crystal	space group	lab value	method	result
Ho1 Pt1	Pnma	-	DFT-r2SCAN	worst-axis ρ0λ 23.3 ×10⁻¹⁶ Ω m²
Ge1 Mn1 Rh1	P-62m	-	DFT-r2SCAN	shear modulus of elasticity 66.2 GPa; elastic modulus (E) 175 GPa; negative ratio of transverse to axial strain 0.32; D_calc 8.63 g/cm3; bulk modulus 159 GPa; universal elastic anisotropy index 0.19
Ba1 Ni1 Zn11	C2/m	-	DFT-r2SCAN	atomic volume 16 Å³/atom
C14H13CuN5O2	P-1	-	r²SCAN+rVV10	electron m* (∥ b) 29 m0
Al1 Fe1 Si1	I4mm	-	DFT-r2SCAN	calculated band gap 0.0 eV
LuCu6O8I	Fm-3m	-	DFT-r2SCAN	ΔEf -1.2 eV atom⁻¹
KAuBr4	P21/c	volume 31.79 Å³/atom (293 K, diffraction)	r²SCAN+rVV10	atomic volume 31 Å³/atom
Au1 Hf1 Si1	Pnma	-	DFT-r2SCAN	N(EF) with SOC 0.39 per eV per atom